DFT results

When ZnAu2SiS4 in Pmn21, #31 ((001) plane strained biaxially by -3.6%) is calculated with r2SCAN+rVV10, the volume per atom is 19.7 Å³/atom.

We ran r2SCANh on Ga2RbKTe4 in I422, #97 and found that its volume per atom is 33.6 Å³/atom.

We ran DFT-PBEsol on ZrIr7 in Fm-3m and found that its volume per atom is 14.6 Å³/atom.

When LaFeO3 (Pnma) is measured, the volume is 12.14 Å³/atom (275 K, diffraction). We ran PET-OMat-S (machine-learned potential) on cubic lanthanum iron oxide and found that its volume per atom is 12.4 Å³/atom.

When Al2ScB2N5 in Imm2, #44 is calculated with DFT-r2SCAN, the volume per atom is 9.1 Å³/atom.

We ran PET-OMAD-S (machine-learned potential) on Zn3SbI3 in Pm and found that its volume per atom is 33.1 Å³/atom.

We ran HISS on In3AlZn2Y6 in I4mm, #107 and found that its volume per atom is 24.7 Å³/atom.

As measured, Nb2O5 (C2/m) has a volume of 14.64 Å³/atom (diffraction). When diniobium pentoxide in C2/m, #12 is calculated with BLYP (remark: doubtful: a label or description may not fit the structure that was computed), the volume per atom is 18.7 Å³/atom.

Measurements on InN (P63mc) find a volume of 15.39 Å³/atom (diffraction). When indium mononitride in F-43m, #216 is calculated with DFT-HSE06, the volume per atom is 15.5 Å³/atom.

We ran MACE-MPA-0+D3(BJ) (machine-learned potential) on BaSr2La3N3O3 in Cm and found that its volume per atom is 18.4 Å³/atom.

When kappa-AlCo3C is calculated with DFT-r2SCAN, the volume per atom is 10.0 Å³/atom.

When La4NiIn3 in Pmm2 is calculated with DFT-HSE06, the volume per atom is 30.4 Å³/atom.

When Cu2Ba in Cmmm, #65 is calculated with DFT-HSE06, the volume per atom is 25.8 Å³/atom.

Experiment gives CuMoO4 (P-1) a volume of 11.13 Å³/atom (diffraction). When cupric molybdate-III is calculated with DFT-r2SCAN (remark: not the ground state), the volume per atom is 11.1 Å³/atom.

We ran MS-B86bl on Sr2LaNbO6 in R-3 and found that its volume per atom is 15.5 Å³/atom.

We ran MS2 on NbAl in P63/mmc and found that its volume per atom is 17.3 Å³/atom.

As measured, Sn2BaS3 (P21/m) has a volume of 26.70 Å³/atom (diffraction). We ran DFT-PBEsol on Sn2BaS3 in I4/mmm, #139 and found that its volume per atom is 26.7 Å³/atom.

When Sr2BaH3O3Br3 in R3, #146 is calculated with DFT-r2SCAN, the volume per atom is 20.5 Å³/atom.

We ran PET-MAD-S 1.6 (machine-learned potential) on CuRhIrSi in F-43m, #216 and found that its volume per atom is 12.6 Å³/atom.

We ran DFT-HSE06 on RuSc2Mg in P4/mmm, #123 and found that its volume per atom is 20.3 Å³/atom.

We ran DFT-r2SCAN on ZnCd2MgSe4 in R3m, #160 and found that its volume per atom is 26.6 Å³/atom.

We ran PBE0+SOC on lithium indium ditelluride in P-3m1, #164 and found that its volume per atom is 27.0 Å³/atom.

We ran BLYP on Ca3MgO in Pm-3m and found that its volume per atom is 25.1 Å³/atom.

When ZnPd2Ni in Fm-3m, #225 is calculated with DFT-HSE06, the volume per atom is 13.6 Å³/atom.

When tin monocarbide in Cm, #8 is calculated with DFT-PBEsol, the volume per atom is 16.2 Å³/atom.

We ran DFT-r2SCAN on NbRuCuAl in F-43m and found that its volume per atom is 14.4 Å³/atom.

When Al4NAs3 in Amm2, #38 ((010) plane strained biaxially by +1%) is calculated with PET-OMAD-S (machine-learned potential), the volume per atom is 19.4 Å³/atom.

When YSbO4 in Cmmm is calculated with PET-OMAD-S (machine-learned potential), the volume per atom is 13.3 Å³/atom.

When CoZrSi2 in R-3m, #166 is calculated with HSEsol, the volume per atom is 14.0 Å³/atom.

We ran r2SCAN+SOC on GaAgHf4N2 in P-6m2, #187 and found that its volume per atom is 15.7 Å³/atom.

We ran MACE-MPA-0 (machine-learned potential) on Zn2CdMgO4 in I-4m2, #119 ((001) plane strained biaxially by +3%) and found that its volume per atom is 11.4 Å³/atom.

When Au2SbAsS4 in P1, #1 is calculated with DFT-r2SCAN, the volume per atom is 26.4 Å³/atom.